According to rigid-ion Morse (force field), K2NiF4-type dicalcium germanate (under uniaxial strain of +1% in the [110] direction) has a volume of 12 Å³/atom. As measured, unstrained Ca2GeO4 (Pnma) has a volume of 14.46 Å³/atom (295 K, diffraction).

At the rVV10 level, kawazulite (Bi2Te2Se) (uniaxially strained by +1.5% along [1-100], zero transverse strain) shows an energy relative to the unstrained cell of 1.689 meV/atom and a uniaxial stress, positive in tension of 1.042 GPa.

At the OFR2 level, Hf2RhAu3 (P4mm) shows an energy of formation of -0.7 eV/atom.

According to DFT-r2SCAN, Zr2MnSi2 (C2/m, monoclinic) has a density of 6.002 g/cm³, a mean distance to the nearest neighbour of 2.477 Å, a lattice constant a of 9.905 Å, a lattice constant b of 3.904 Å, a lattice constant c of 9.571 Å and a β of the conventional cell of 118.6 °.

According to DFT-PBEsol, RbMgCrCl6 (P312, trigonal) (at the lattice parameters of RbMgCrBr6) (remark: doubtful) has a mean electron mass of 6.01 m_e.

According to HSEsol, Co2ZrSi2 (I4/mmm) has a density of states within about 0.2 eV of the Fermi level of 0.293 states/eV per atom.

According to DFT-PBEsol, Mn2Ir4GaAl (P4/mmm) has a volume of 14 Å³/atom.

At the DFT-r2SCAN level, Ca6SbP5 (P31m, trigonal) shows a calculated smallest direct gap of 1.319 eV.

At the LAK level, K2CAs2 (C2/m, monoclinic) shows a volume of 32 Å³/atom.

According to TASK, C5H5ClIAs (P21/m) (at 3 GPa) (remark: doubtful) has a hole mass (harmonic mean over directions) of 3.981 m_e.

At the DFT-r2SCAN level, Hg2Mg3SSe4 (R3m, rhombohedral) (under uniaxial strain of +0.8% in the [0001] direction) shows a calculated band gap of 0.5 eV.

At the r2SCAN+D3(BJ) level, Ta2Sn3S10 (P-3m1, trigonal) (at the lattice parameters of Ta2Sn3Se10) shows a mean distance to the nearest neighbour of 2.564 Å and a mean distance from the S site to its 3 nearest neighbours of 2.565 Å.

At the DD-r2SCANH level, C6H4BBrO2 (C2/c, monoclinic) shows a calculated smallest direct gap of 6.516 eV.

At the DFT-r2SCAN level, Co4AgRu5 (P4/mmm) (on the lattice of Co4AgAl5) (remark: doubtful) shows an elastic constant C11 of 243.5 GPa, an elastic constant C12 of 194.1 GPa, an elastic constant C13 of 250.2 GPa, an elastic constant C33 of 284.8 GPa and an elastic constant C44 of 173.0 GPa.

At the DFT-PBEsol level, ScMn2Ga5 (I4/mmm) (spins alternating (100) planes) shows a net moment of 0.0 μB/atom.

According to DFT-r2SCAN, Nb2Rh2InSb (I-42d) (remark: doubtful) has a mean electron mass of 0.25 m_e.

At the DFT-r2SCAN level, Sc2Pd11AuIn2 (I4/mmm, tetragonal) (remark: doubtful: it includes the strain energy of another functional's geometry) shows an energy of formation of -0.7 eV/atom.

At the PET-OMAD-S+D3(BJ) (machine-learned potential) level, AgCuZnSiS4 (I-4, tetragonal) shows an energy of formation of -0.6 eV/atom.

At the DFT (LDA) level, C10H24Cu2N4O8 (P-1) (remark: not the ground state) shows a calculated band gap of 0.3 eV.

According to DFT-r2SCAN, Nb5WCo4 (P4/mmm) has a bulk modulus of 221 GPa.

According to DFT-r2SCAN, ZrRuSi (P-62m, hexagonal) (under uniaxial strain of +1.5% in the [11-20] direction) has a refractive index at 193 nm of 1.836 and an extinction coefficient at 193 nm of 1.800.

According to DFT (LDA), Na2CdSnSSe3 (Cm, monoclinic) (remark: doubtful: it includes the strain energy of another functional's geometry) has an energy of formation of -0.7 eV/atom.

According to SCAN+rVV10, AgTlO2 (R-3m) (+2.4% biaxial strain in the (11-20) plane) has a density of states within about 0.2 eV of the Fermi level of 0.214 states/eV per atom and a mean Fermi velocity of 2.261 10⁵ m/s.

According to PET-MAD-S 1.6+D3(BJ) (machine-learned potential), PAt3 (R-3, rhombohedral) (at the lattice parameters of AsAt3) has an elastic constant C44 of 5.91 GPa and a Poisson's ratio (Hill average) of 0.205.

According to DFT-PBEsol, Ba3RhC3N3 (P63/m) (at 4 GPa) has a volume of 20 Å³/atom.

According to DFT-r2SCAN, ZrO2 (Pca21) (remark: doubtful) has a mean electron mass of 2.04 m_e.

At the DFT (LDA) level, MnFe (Pmma, orthorhombic) shows a density of states within about 0.2 eV of the Fermi level of 1.165 states/eV per atom and a mean Fermi velocity of 3.131 10⁵ m/s.

According to BLYP, TaNbV2O6 (R3, rhombohedral) (in the ferromagnetic phase) (remark: doubtful: it includes the strain energy of another functional's geometry) has an energy of formation of -2.5 eV/atom.

According to DFT-PBEsol, CrNi12Sn3 (P4/mmm, tetragonal) has a volume of 12 Å³/atom.

According to HISS, Fe9Al2In (P-3m1, trigonal) has a net moment of 2.1 μB/atom.

According to r2SCAN+D3(BJ), VWS2Se2 (P-3m1, trigonal) has an energy of formation of -0.9 eV/atom.

At the MS1 level, TaNbW2Co8 (P3m1, trigonal) (uniaxially strained by -4.5% along [1-100], zero transverse strain) shows a calculated band gap of 0.0 eV.